Calculated properties

## lithium silver chloride LiAgCl2 (R3m, rhombohedral), (11-20)-oriented surface, 6.0 Å thick film
r2SCAN results
computed Eg: 3.4 eV

## beta-Si3N4 (P63/m), (0001) surface, 7.3 Å film
WC results
computed Eg: 1.7 eV
experiment: bulk Si3N4 (amorphous): band gap = 5.0 eV (stoichiometric)

## intermetallic RuNiGaAl (P4mm, tetragonal), (110)-oriented surface, 6.3 Å thick film
PBE results
computed Eg: 0.0 eV

## GeSiN2O (P2_1, monoclinic), (100)-oriented surface, 4.8 Å thick film
PBE0@PBE results
computed Eg: 4.9 eV

## wurtzite aluminium antimonide
PBEsol results
computed Eg: 1.0 eV
experiment: AlSb (phase not stated): band gap = 1.6 eV (indirect, conduction minimum near X)

## GaAlN2 (P4/mmm)
PBE0@PBE results
computed Eg: 3.1 eV

## MgSiN2 (P3m1), (11-20) surface, 7.7 Å film
HSE06@PBE results
computed Eg: 3.0 eV
experiment: bulk MgSiN2 (wurtzite-type superstructure, orthorhombic, Pna21): band gap = 5.6 eV (powder, X-ray absorption and emission spectroscopy)

## intermetallic LiCrRu2 (Fm-3m, cubic)
LDA results
computed Eg: 0.0 eV

## ordered AlP0.2As0.6Sb0.2 (Cm, monoclinic), (010)-oriented surface, 4.1 Å thick film
HSE06@PBE results
computed Eg: 2.6 eV

## In2HfSiO7 (Cm, monoclinic)
HSE06@PBE results
computed Eg: 4.4 eV

## ordered InGa0.5Al0.5O3 (Cm, monoclinic)
WC results
computed Eg: 1.4 eV

## intermetallic Au2Cu (P-3m1, trigonal), (0001)-oriented surface, 13.2 Å thick film
LDA (VWN) results
computed Eg: 0.0 eV

## ordered Zr0.5Ti0.5S2 (P2_1/m, monoclinic), (010)-oriented surface, 3.7 Å thick film
r2SCAN results
computed Eg: 1.7 eV

## ordered Mg0.5Zn0.5Se0.25Te0.75 (Pmm2, orthorhombic)
PBEsol+D3(BJ) results
computed Eg: 1.5 eV

## BCT-zinc monoxide
PBE0@PBE results
computed Eg: 3.4 eV
experiment: ZnO (wurtzite, P63mc): band gap = 3.37 eV

## PbS, (001) film, about 12 Å thick
HSE06@PBE results
computed Eg: 1.7 eV